Simulation summary

BaLa2RuO6 [R-3] | GGA-PBEsol | largest local magnetic moment (spin contribution): 1.240 μB
(001) Mg₂CuAs₂O₈ surface [P1̄], thickness t = 12.4 Å | HSE06 hybrid DFT | largest local magnetic moment (spin contribution): 0.765 μB
(110) Rb₂VF₂Cl₄ surface [C2/m], thickness t = 5.6 Å | HSE06 hybrid DFT | largest local magnetic moment (spin contribution): 0.813 μB
TiVO4 [P21/m], (010) surface, 11.0 Å film | GGA-PBEsol | largest local magnetic moment (spin contribution): 0.915 μB
MnN₂Cl₂ [C2/m] | rVV10 (remark: not the ground state) | largest local magnetic moment (spin contribution): 4.499 μB
CrGaSe3 [Cmc21] | optB88-vdW | largest local magnetic moment (spin contribution): 2.977 μB
SmVO₃ [Pnma] | HSEsol | largest local magnetic moment (spin contribution): 5.051 μB
(010) Ga₂MnWO₈ surface [Cmmm], thickness t = 10.0 Å | GGA-PBEsol | largest local magnetic moment (spin contribution): 2.510 μB
CsRbMg₂Bi₂ [P4mm], neutral point defect V_{Bi} (site 1 of 2), cell size N_atoms = 24 | DD-r²SCANH | largest local magnetic moment (spin contribution): 0.021 μB
Ba₆Ni₂S₇O [C2] | PBEsol+U | largest local magnetic moment (spin contribution): 1.376 μB
(100) NaNpCO₅ surface [Pmn2₁], thickness t = 7.3 Å | r2SCAN meta-GGA (remark: doubtful: the cell isn't fully relaxed) | largest local magnetic moment (spin contribution): 1.598 μB
Y₂O₂BrI [P4mm], point defect Te_{Br}, site fraction 1/4 | RS-DDH (remark: doubtful: differences from other cells or methods may come from unequal k-meshes, smearings or other settings) | largest local magnetic moment (spin contribution): 0.661 μB
Sr₂Fe₂OSe₂F₂ [I4/mmm] | r²SCAN+rVV10 | largest local magnetic moment (spin contribution): 3.436 μB
(100) RbK₂OsO₄ surface [I4̄m2], thickness t = 6.3 Å | HSE06 hybrid DFT | largest local magnetic moment (spin contribution): 0.402 μB
defect chalcopyrite MnGa₂Se₄ | PBEsol+U | largest local magnetic moment (spin contribution): 4.525 μB [experimental value: ordered moment = 4.8 μB (for Mn, neutron powder diffraction at 4.2 and 3 K)]
VBr₂I [Cmcm] | HISS | largest local magnetic moment (spin contribution): 1.952 μB